MACE-MPA-0 (machine-learned potential) run on Hf3Nb2Se10 [I4/mmm] finished: atomic volume = 22.8 Å^3/atom
DFT-PBEsol run on ordered Ge1.5Si1.5N4 [Pm] finished: orientationally averaged effective hole mass (harmonic average) = 1.214 m_e
SevenNet-0 (machine-learned potential) run on wurtzite InAs [P63mc], -0.5% biaxial strain in the (0001) plane (remark: without LO-TO splitting) finished: highest-frequency Γ mode without LO–TO splitting = 191 cm^-1; vs observed: InAs (P63mc): highest zone-centre phonon = 217.2 cm⁻¹ (nanostructure, 78 K, Raman scattering)
DFT-PBEsol run on ilmenite-type LiNbO3 [R-3], (0001) plane strained biaxially by +2.4%, remaining dimensions unchanged (remark: without LO-TO splitting) finished: highest-frequency Γ mode without LO–TO splitting = 754 cm^-1; vs observed: unstrained LiNbO3 (R-3): highest zone-centre phonon = 738 cm⁻¹ (powder, Raman scattering)
GW (G₀W₀@PBE) run on fluorite CaF2 finished: calculated band-gap energy = 10.60 eV; vs observed: band gap = 11.6 eV
MACE-MPA-0 (machine-learned potential) run on CsAu3Se2 [P-3m1] finished: bulk modulus B0 = 7 GPa
DFT (r2SCAN) run on Nb3Al5 [Pmmm] finished: DOS within ~0.2 eV of EF = 0.490 states/eV per atom
DFT-PBEsol run on PbVSe3 [Pm-3m] (remark: not the ground state) finished: DOS within ~0.2 eV of EF = 0.907 states/eV per atom, spin polarization near the Fermi level = 60.65 %
vdW-DF-cx run on CuO [P4_2/mmc], (001) in-plane biaxial strain of +3% finished: atomic volume = 11.3 Å^3/atom; vs observed: unstrained CuO (C2/c): volume = 10.13 Å³/atom (diffraction)
DFT (LDA) run on BaMg2P2 [P-3m1] finished: calculated Eg^dir = 1.590 eV
PBE+D3(BJ) run on Se [P3_121] finished: bulk modulus B0 = 28 GPa; vs observed: bulk modulus = 9.097 GPa
HSE06@PBE run on GeSi2N4 [R3m], (11-20) plane strained biaxially by +3.6%, remaining dimensions unchanged finished: calculated Eg^dir = 3.523 eV
LAK run on Sr3AlAs3 [Cmce], uniaxial [100] strain of -4.5% finished: average electron effective mass = 0.52 m_e
HSEsol run on Na12Au2CuAgO8 [Amm2], (001) in-plane biaxial strain of -1% finished: calculated Eg^dir = 2.959 eV
DFT (r2SCAN) run on Li4MnF8 [P2] finished: max. atomic spin moment ms = 2.830 μ_B
SevenNet-l3i5 (machine-learned potential) run on BaAl2HfO6 [R32] (remark: without LO-TO splitting) finished: highest-frequency Γ mode without LO–TO splitting = 723 cm^-1
DFT-PBEsol run on rutile-type ZrO2 [P4_2/mnm], (001) in-plane biaxial strain of -1% (remark: without LO-TO splitting) finished: highest-frequency Γ mode without LO–TO splitting = 786 cm^-1; vs observed: unstrained ZrO2 (monoclinic, P21/c): highest zone-centre phonon = 757 cm⁻¹ (highest Raman-active mode, Raman spectroscopy)
PW91 run on Ca2TiMnO6 [P4/mmm] (remark: not the ground state) finished: net magnetization = 0.30 μB/atom
DFT-PBE run on ZnCuRh4O8 [F-43m], -3.6% biaxial strain in the (111) plane (remark: doubtful) finished: strain perpendicular to the (111) plane = 4.118 %
MACE-MPA-0 (machine-learned potential) run on Fe4CSi3 [R3] (remark: without LO-TO splitting) finished: highest-frequency Γ mode without LO–TO splitting = 495 cm^-1
rVV10 run on GeBi4Te7 [P-3m1], uniaxial [1-100] strain of -0.75% (remark: without LO-TO splitting) finished: highest-frequency Γ mode without LO–TO splitting = 139 cm^-1
GLLB-SC run on Pb2ScNbO6 [Amm2] finished: calculated Eg^dir = 4.296 eV; vs observed: Pb2ScNbO6 (alloy, Pm-3m): band gap = 3.2 eV (optical absorption edge)
PBE+D3 run on Au3In2 [P-3m1], (0001) in-plane biaxial strain of -1% finished: calculated band-gap energy = 0.00 eV
vdW-DF2 run on MgCdZn4O6 [Cm] (remark: doubtful: it includes the strain energy of another functional's geometry) finished: ΔHf = -1.83 eV atom⁻¹